| compound | space group | case | measured | method | remark | result |
|---|---|---|---|---|---|---|
| In4P2AsSb | Cm | (010) surface, 10.9 Å film | - | DFT (PBE) | - | calculated bandgap energy 0.7 eV |
| Ag1 Al1 (10-11) surface | #166 | 10.2 Å thick layer | - | DFT (r2SCAN) | doubtful: it includes the strain energy of another functional's geometry | surface energy per unit area 0.9 J m-2 |
| Al1 Li1 O6 Sn2 | #146 | neutral point defect V_Sn (site 1 of 2), vs. pure elements, 40 atoms/cell | - | PBE+D3 | doubtful: it includes the strain energy of another functional's geometry | defect formation enthalpy ΔHf 8.8 eV |
| Ba1 Sr1 Te6 Ti2 | #187 | - | - | LAK | doubtful: it includes the strain energy of another functional's geometry | formation enthalpy -1.0 eV per atom |
| Cs3 K9 Se8 Zn2 | #8 | - | - | DFT (PBE) | doubtful | harmonic average of the effective mass of holes over crystal directions 2.526 m0 |
| L11 PtCu | #166 | - | - | MACE-MPA-0 (machine-learned potential) | - | average volume per atom 14 Å3/atom |
| As1 Ga1 In1 P1 | #24 | - | - | DFT (PBEsol) | - | average volume per atom 24 Å3/atom |
| Si5GeAs3P3 | - | sheet | - | DFT (PBE) | doubtful | EA 3.8 eV |
| Hf1 N3 Ti2 | #164 | - | - | DFT (PBE) | - | B0 262 GPa |
| Cu1 Li1 O1 | #139 | - | a = 8.514, c = 3.809 Å (diffraction) | DFT (PBE) | - | length of lattice vector a 8.512 Å; lattice constant c 3.873 Å; density 4.094 g/cm³; average distance from each atom to its closest neighbor 1.899 Å; shortest interatomic contact 1.864 Å |
| WMoS2Te2 | P-6m2 | neutral W-on-Te antisite, 24-atom cell, from the pure elements | - | MACE-MPA-0 (machine-learned potential) | doubtful: it includes the strain energy of another functional's geometry | defect formation enthalpy ΔHf 3.9 eV |
| Pd1 S2 | - | neutral point defect V_Pd in a sheet, 24-atom supercell | - | DFT (r2SCAN) | - | vacuum work function 5.6 eV |